Na₆PBi (space group P-6m2), neutral Na-site vacancy (3-fold site), supercell of 24 atoms
functional: AM05
remark: doubtful: the moment doesn't fit the electron count, so bands are partly filled on this k-mesh
net spin moment of the cell: 0.557 μB
largest spin moment on one atom: 0.080 μB

rock-salt ScP (space group Fm-3m), (001) surface, 10.6 Å film
functional: r2SCAN
calculated band gap: 0.0 eV
experiment: bulk ScP (Fm-3m): band gap 1.1 eV

VPt₃ (111) surface (space group Pm-3m), 9.0 Å thick
functional: PBE
mean distance to the nearest neighbour: 2.640 Å
distance between the film's outermost nuclei: 6.810 Å
shortest distance between two atoms: 2.594 Å

TiNbO₄ (space group Pc)
functional: PBEsol
mean distance from Nb to its 6 nearest neighbours: 2.006 Å

Mg2Cd2ZnHgTe6 (space group C2)
functional: r2SCAN
longitudinal speed of sound in a polycrystal: 3.360 km/s
transverse speed of sound in a polycrystal: 1.678 km/s
elastic Debye temperature: 173.7 K

bcc Fe (space group Im-3m), (001) surface, 4.2 Å film
functional: PBE
net moment: 2.8 μB per atom

thortveitite-type In2Ge2O7 (space group C2/m)
functional: PBE
shortest distance between two atoms: 1.744 Å

PdAu (space group R-3m), Pt substituting for Pd, under +1% of biaxial strain in the (0001) plane ({111} on the underlying cubic axes), 1 in 16
functional: PET-OMat-S (machine-learned potential)
substitution energy: 0.2 eV

C54 TiSi₂
functional: PBEsol
lattice constant a: 4.760 Å
lattice constant b: 8.176 Å
lattice constant c: 8.502 Å
experiment: a = 4.8, b = 8.27, c = 8.55 Å (quoted from Rosenkranz and Frommeyer, on the paper's own axes)

GeC (space group R-3m)
functional: PW91
calculated band gap: 0.6 eV

TiMo₃S₆Se₂ (space group Cm)
functional: PET-MAD-S 1.6+D3(BJ) (machine-learned potential)
bulk modulus: 42 GPa

4H-SiC (10-10) surface (space group P6₃mc), H-passivated thin film, t = 10.7 Å
functional: PBEsol
electron affinity: 2.5 eV

NbSi₃C₄ (space group P3m1), neutral Li at an interstitial site, supercell of 32 atoms
functional: LDA
density of states within about 0.4 eV of the Fermi level: 0.325 states/eV per atom

RbCu₄S₃ (space group P4/mmm), neutral Cu-site vacancy, supercell size: 32 atoms, reference: pure elements
functional: PET-OMAD-S (machine-learned potential)
defect formation energy: 0.3 eV

NbO₂ (space group P6₃/mmc)
functional: PBE+D3(BJ)
energy of formation: -2.2 eV per atom
experiment: NbO2 (I41/a): formation enthalpy -796.2 kJ/mol (298 K)

PdNi (100) surface (space group C2/m), 17.1 Å thick
functional: LDA
net moment: 0.5 μB per atom

α-quartz SiO2 (space group P3221), (0001) surface, 5.5 Å film
functional: r2SCAN
ionization potential: 8.6 eV
experiment: SiO2 (amorphous): ionisation energy 9.4 eV

W2MoSi6 (space group Fmmm), Ga substituting for Si (next to 1 Mo, 5 Si and 4 W), 1 in 18
functional: PET-OMAD-S (machine-learned potential)
substitution energy: 0.6 eV

MgTaN₂ (110) surface (space group P4/mmm), 8.7 Å thick
functional: r2SCAN
mean distance to the nearest neighbour: 2.112 Å
distance between the film's outermost nuclei: 6.679 Å
shortest distance between two atoms: 2.062 Å

LaAuGe (space group P63mc), Al substituting for Ge, 12.5% Al
functional: r2SCAN
density of states within about 0.4 eV of the Fermi level: 0.281 states/eV per atom

Cu4SiGeO8 (space group I-4m2)
functional: PBEsol
density of states within about 0.4 eV of the Fermi level: 0.511 states/eV per atom
energy of mixing from Cu2SiO4 and Cu2GeO4 in the I41/amd structure: 10.35 meV/atom

SiAs₂O₇ (space group P6₃/m)
functional: PBE
volume: 13 Å³ per atom

GaScO₃ (space group C2/m)
functional: PBE
calculated smallest direct gap: 3.375 eV

CrF₃ (10-10) surface (space group R-3c), 7.1 Å thick
functional: PBEsol
mean distance to the nearest neighbour: 1.833 Å
distance between the film's outermost nuclei: 7.928 Å
shortest distance between two atoms: 1.735 Å